According to GGA-PBEsol, Ga2PSb [R3m] (-1.2% uniaxial strain along [0001]) has an average volume per atom of 24.0 Å³/atom.
At the HSE12+SOC level, hexagonal Sr2In2PAs [#187] shows an average volume per atom of 28.6 Å³/atom.
At the PET-OMat-S (machine-learned potential) level, MnFe2Pt3 [P2/m] (remark: not the ground state) shows an average volume per atom of 14.3 Å³/atom.
According to PET-OMat-S+D3(BJ) (machine-learned potential), orthorhombic HgZn4S3Te2 [#44] has an average volume per atom of 24.0 Å³/atom.
According to r²SCAN, tetragonal PtAg3Zn4 [#123] has an average volume per atom of 15.2 Å³/atom.
As measured, La2Si2O7 (P-1) has a volume of 13.17 Å³/atom (diffraction). According to LDA+U, monoclinic lanthanum disilicate [#12] has an average volume per atom of 14.2 Å³/atom.
According to PBEsol+D3(BJ), trigonal Mg2Al2Se3Te2 [#164] has an average volume per atom of 25.1 Å³/atom.
At the HSE06 level, Cd3Zn2S4Te [R3m] shows an average volume per atom of 25.0 Å³/atom.
According to HSE06, cubic IrPdCuAl [#216] (+1% uniaxial strain along [110]) has an average volume per atom of 13.4 Å³/atom.
At the PET-OMat-S (machine-learned potential) level, tetragonal CuNi2Co [#123] shows an average volume per atom of 11.1 Å³/atom.
At the PET-OMAD-S (machine-learned potential) level, InAlPSb [P-4m2] shows an average volume per atom of 26.9 Å³/atom.
According to r²SCAN, HfInN2 [P4/mmm] has an average volume per atom of 12.4 Å³/atom.
At the r²SCAN level, monoclinic Na2Li2TiO4 [#12] shows an average volume per atom of 10.9 Å³/atom.
At the PET-OMAD-S (machine-learned potential) level, cubic YAuZnIn [#216] shows an average volume per atom of 19.8 Å³/atom.
At the r2SCAN+rVV10 level, tetragonal MnGaGe [#129] (-2.4% uniaxial strain along [100]) shows an average volume per atom of 15.2 Å³/atom.
At the MS2 level, trigonal KTlO2 [#164] shows an average volume per atom of 16.1 Å³/atom.
According to HSE06, tetragonal MnRh2Al3 [#123] (+1.5% biaxial strain in the (001) plane) has an average volume per atom of 13.9 Å³/atom.
At the HISS level, tetragonal TiV5W2 [#139] shows an average volume per atom of 14.1 Å³/atom.
At the r²SCAN level, orthorhombic La2AlGa [#38] shows an average volume per atom of 28.9 Å³/atom.
According to rVV10+U, cubic ErPtP [#216] has an average volume per atom of 21.1 Å³/atom.
According to r²SCAN, rhombohedral Cu2Al3GaO8 [#166] (remark: doubtful: the cell's symmetry or starting geometry may have kept it from a lower structure) has an average volume per atom of 9.6 Å³/atom.
According to TM, tetragonal InBSb2 [#115] (+0.8% uniaxial strain along [001]) has an average volume per atom of 25.2 Å³/atom.
At the rev-vdW-DF2 level, orthorhombic Lu2Zn2Al4SiGe [#38] (remark: doubtful: the cell isn't fully relaxed) shows an average volume per atom of 18.0 Å³/atom.
In experiments on PdCu3 (P4/mmm), the volume is 12.50 Å³/atom (diffraction). According to HISS, rhombohedral PdCu3 [#166] has an average volume per atom of 12.8 Å³/atom.
According to rSCAN, trigonal KAgSnCl6 [#149] has an average volume per atom of 29.6 Å³/atom.
According to LDA, monoclinic Cs3Rb5Te4 [#6] has an average volume per atom of 43.2 Å³/atom.
According to PET-MAD-S 1.6 (machine-learned potential), Zr3Ta6B2C [C2/m] has an average volume per atom of 16.8 Å³/atom.
According to rVV10, Cu2Ga2S5 [P-3m1] has an average volume per atom of 19.2 Å³/atom.
Measurements on unstrained VPt (P4/mmm) find a volume of 14.08 Å³/atom (diffraction). According to HSE06, L10 VPt (+2% uniaxial strain along [001]) has an average volume per atom of 14.0 Å³/atom.
According to r²SCAN, tetragonal BaCuGaGe2 [#119] has an average volume per atom of 21.1 Å³/atom.
According to HSE06, rhombohedral Ta2W4Mo [#166] (+1.6% uniaxial strain along [0001]) has an average volume per atom of 16.4 Å³/atom.
At the r²SCAN level, orthorhombic NbMo4Si [#38] (+2% uniaxial strain along [001]) shows an average volume per atom of 15.5 Å³/atom.